Calculated properties

At the DFT (PBEsol) level, monoclinic ZnWO₄ shows a calculated band gap of 2.62 eV.

At the PBE+D3 level, Sr₂CuO₂I₂ (space group No. 139) shows a calculated band gap of 0.00 eV.

In the lab, bulk Si (Fd-3m) shows a band gap of 1.1 eV (bulk). According to DFT-LDA, the (110) c-Si surface (film thickness: 5.8 Å, termination: H) has a calculated band gap of 1.37 eV.

Measurements on GaS (hexagonal layered, P63/mmc) find an optical gap of 3.02 eV (few layers, film, 2 layers, UV-visible absorption spectroscopy). According to DFT-LDA, an isolated sheet of beta-GaS (space group No. 194) (4L) has a calculated band gap of 1.61 eV.

At the DFT (PBE) level, an isolated sheet of WZrSe₄ shows a calculated band gap of 0.00 eV.

At the HSE06 hybrid DFT level, the (110) ScAlN₂ surface (space group No. 123) (8.6 Å thick film) shows a calculated band gap of 2.51 eV.

In the lab, WSSe (P3m1) shows an optical gap of 1.9 eV (film, 1 layer, 0 K, photoluminescence). According to r2SCAN meta-GGA, an isolated sheet of WSSe (space group No. 164) (4L) has a calculated band gap of 0.97 eV.

Experiment gives SnS2 (P-3m1) a band gap of 2.27 eV (monolayer). At the PBE+D3 level, an isolated sheet of 2H-SnS₂ (space group No. 164) (5L) shows a calculated band gap of 1.30 eV.